rhombohedral Au$_{6}$GeSr (R-3m) was studied in r²SCAN, where its volume per atom equals 22 Å³/atom. As measured, CdGeO3 (C2/c) has a volume of 13.41 Å³/atom (diffraction). Within GGA-PBEsol, monoclinic CdGeO$_{3}$ (cadmium metagermanate) (C2/c) is found to have a volume per atom of 13 Å³/atom. Experiment gives Ge4Y5 (Pnma) a volume of 24.04 Å³/atom (298 K, diffraction). monoclinic Ge$_{4}$Y$_{5}$ (C2/m) was studied in r2SCAN+D3(BJ)-ATM, where its volume per atom equals 24 Å³/atom. Pb2HgS3 (C2/m) was studied in GGA-PBEsol, where its volume per atom equals 24 Å³/atom. triclinic PSe$_{4}$Y (P-1) was studied in r2SCAN+D3(BJ), where its volume per atom equals 27 Å³/atom. Within GFN1-xTB (tight binding), monoclinic Ga$_{2}$InP$_{3}$ (C2/m) is found to have a volume per atom of 24 Å³/atom. hexagonal CdF$_{6}$KLa (P-6) was studied in GGA-PBEsol, where its volume per atom equals 14 Å³/atom. tetragonal Pb$_{3}$Sn (I-42d) was studied in PBEsol+SOC, where its volume per atom equals 30 Å³/atom. Within GGA-PBEsol, monoclinic Al$_{2}$GaInP$_{2}$Sb$_{2}$ (Cm) is found to have a volume per atom of 26 Å³/atom. orthorhombic Cl$_{4}$Cu$_{2}$KTl (I222) was studied in PET-OMat-S (machine-learned potential), where its volume per atom equals 29 Å³/atom. Within GGA-PBEsol, tetragonal ordered Cd$_{0.5}$Hg$_{0.5}$Te (I-42d) is found to have a volume per atom of 34 Å³/atom. Within GGA-PBEsol, Pt3AgCu8 (C2/m) is found to have a volume per atom of 13 Å³/atom. Within TM, tetragonal AlHfPt$_{6}$ (P4/mmm) is found to have a volume per atom of 15 Å³/atom. Within r2SCAN+D4, hexagonal SeTe$_{2}$ (P6$_{3}$mc) is found to have a volume per atom of 31 Å³/atom. Within EAM (force field), orthorhombic PdTa$_{4}$ (Fmmm) (remark: doubtful: it relaxed to a cell whose proportions differ from the given one's by over 8%) is found to have a volume per atom of 18 Å³/atom. triclinic KBr$_{3}$ (potassium tribromide) (P-1) was studied in LDA, where its volume per atom equals 33 Å³/atom. monoclinic CdHg$_{3}$S$_{2}$Te$_{2}$ (Cm) was studied in Stillinger-Weber (force field), where its volume per atom equals 29 Å³/atom. Within WC, trigonal Cl$_{6}$KMgSb (P312) is found to have a volume per atom of 30 Å³/atom. Within GGA-PBEsol, monoclinic CrPt$_{2}$Rh$_{3}$ (Cm) is found to have a volume per atom of 14 Å³/atom. rhombohedral Al$_{3}$GaInSb$_{5}$ (R3m) was studied in GGA-PBEsol, where its volume per atom equals 30 Å³/atom. Within r²SCAN, monoclinic Al$_{3}$Pd$_{7}$ (C2/m) is found to have a volume per atom of 14 Å³/atom. When AuNaSe2 (P21/c) is measured, the volume is 23.74 Å³/atom (diffraction). monoclinic AuNaSe$_{2}$ (P2$_{1}$/c) was studied in HSE, where its volume per atom equals 25 Å³/atom. Within SevenNet-l3i5 (machine-learned potential), cubic AlNiPdTi (F-43m) is found to have a volume per atom of 14 Å³/atom. monoclinic Al$_{3}$GaNi$_{8}$Sc$_{2}$Ti$_{2}$ (Cm) was studied in r²SCAN, where its volume per atom equals 14 Å³/atom. Within GGA-PBEsol, rhombohedral As$_{3}$La$_{8}$NS$_{3}$ (R-3m) is found to have a volume per atom of 27 Å³/atom. Within GGA-PBEsol, Cu2HgSnSe3S (Cm) is found to have a volume per atom of 23 Å³/atom. orthorhombic CCsNSe (Pnma) was studied in HSE, where its volume per atom equals 30 Å³/atom. Within SevenNet-0 (machine-learned potential), monoclinic AuCdCs$_{2}$O (P2$_{1}$/m) (remark: doubtful: it relaxed to a cell whose proportions differ from the given one's by over 8%) is found to have a volume per atom of 32 Å³/atom. hexagonal Ge$_{6}$MgNi$_{6}$ (P6/mmm) was studied in PET-OMat-S (machine-learned potential), where its volume per atom equals 14 Å³/atom. Within SOGGA11, Cu2In3Ga3P4S4 (I222) is found to have a volume per atom of 22 Å³/atom. Within Hartree-Fock, tetragonal AlAu$_{2}$InTe$_{4}$ (I-42m) is found to have a volume per atom of 34 Å³/atom. tetragonal MgMoTi$_{2}$ (P4/mmm) was studied in PET-OMAD-S (machine-learned potential), where its volume per atom equals 17 Å³/atom.